Calculated properties

| Compound | Symmetry | Case | experiment | Functional | Remark | Result |
|---|---|---|---|---|---|---|
| Fe2B7 | Pbam | - | - | DFT-r2SCAN | the magnetic order is undecided | maximum on-site magnetic moment 1.25 μ_B; spontaneous magnetization 0.00 T; Fermi-level spin polarization magnitude 0.00 %; E(lowest non-FM order) − E(FM) -27 meV per magnetic atom |
| hexagonal Zn2Co3O8 | P63mc | - | - | r²SCAN+U | - | bulk modulus B 179 GPa |
| orthorhombic Ti2GeSi3 | C2221 | (130) surface plane | - | DFT-PBEsol | - | work function Φ 4.15 eV |
| cubic ThRh3C | Pm-3m | (111) surface plane | - | r²SCAN+rVV10 | - | surface energy γ 0.98 J/m2 |
| orthorhombic FeSiB | Cmcm | (130) surface plane | - | DFT-r2SCAN | - | work function Φ 4.95 eV |
| monoclinic Ba2CdO3 | C2/c | - | - | DFT-r2SCAN | - | net spin moment 0.00 μ_B/atom |
| orthorhombic Sc4AsS2 | Cmcm | - | - | r²SCAN+rVV10 | - | computed Eg 0.00 eV |
| Ag3V4O12 | P1 | - | - | DFT-HSE06 | - | computed lowest direct bandgap 0.81 eV |
| CsCl-type TiBe | - | - | - | r²SCAN+rVV10 | - | G 84 GPa; Young modulus 208 GPa |
| triclinic Ca2(Se2O5)(SeO3) | P-1 | (010) surface plane | - | DFT-r2SCAN | - | valence band maximum below the vacuum level 6.72 eV |
| cubic MnIr7 | Fm-3m | - | - | DFT-r2SCAN | - | E_f -0.15 eV/atom |
| orthorhombic Ca2BiFeS5 | Pnma | - | - | r²SCAN+rVV10 | - | mean atomic volume 22.7 Å³ per atom |
| monoclinic copper oxyselenite (Cu2O(SeO3)) | P21/c | - | Cu2O(SeO3) (P213): saturation moment per atom 0.1429 μB (single crystal, 2 K, SQUID magnetometry) | DFT-r2SCAN | - | net spin moment 0.00 μ_B/atom |
| InSbSe | Pm | - | - | r²SCAN+rVV10 | - | D_calc 5.23 g/cm^3; energy relative to competing phases 29 meV atom⁻¹; cohesive energy per atom 3.12 eV/atom |
| monoclinic Cu2ZnSiTeSe3 | Cm | (221) surface plane | - | DFT-r2SCAN | - | surface energy γ 0.42 J/m2 |
| SrScNi | Cmcm | (010) surface | - | RPBE | - | ΔE_H (RPBE) -0.60 eV; E_ads of CH3 (RPBE) 0.40 eV; ΔE_H* − ΔE_CH3* from RPBE -1.00 eV |